NaMo3Se3 (space group P63/m, hexagonal), (0001) face, film 8.9 angstroms in thickness
functional: PBEsol
CBM depth below vacuum: 4.51 eV

Al4GaN5 (space group R3m, rhombohedral), neutral Al monovacancy (site 2 of 4), 40-atom supercell
functional: PBEsol
remark: doubtful
theoretical largest gap near E_F: 2.127 eV

FeNi (space group P-6m2, hexagonal), (11-20) face, film 6.3 angstroms in thickness
functional: vdW-DF-C09
density of electronic states g(E) within roughly 0.2 eV on either side of the Fermi level: 1.077 states/eV per atom
spin polarization P close to the Fermi level: -71.03 %
highest spin magnetic moment among all atomic sites: 3.119 μ_B

In2AlPAs2 (space group Cm, monoclinic), (010) face, film 8.4 angstroms in thickness
functional: PBE0@PBE
CBM depth below vacuum: 3.40 eV

RhCo (space group R-3m, rhombohedral), (11-20) face, film 6.5 angstroms in thickness
functional: PBE
net spin moment: 1.24 Bohr magnetons per atom

HfSiO4 (hafnium orthosilicate) (space group P2, monoclinic)
functional: MACE-MPA-0 (machine-learned potential)
V/N: 16.9 A^3/atom
observed: HfSiO4 (I41/amd): volume = 10.73 Å³/atom (diffraction)

PtZn (space group C2/m)
functional: PBEsol
theoretical band gap: 0.00 eV

CsRbTeSe4 (space group Cm), neutral Te-on-Se antisite (site 1 of 2), 28-atom cell
functional: HSE06@PBE
theoretical largest gap near E_F: 1.650 eV
theoretical energy separation between the highest filled and lowest empty states: 1.650 eV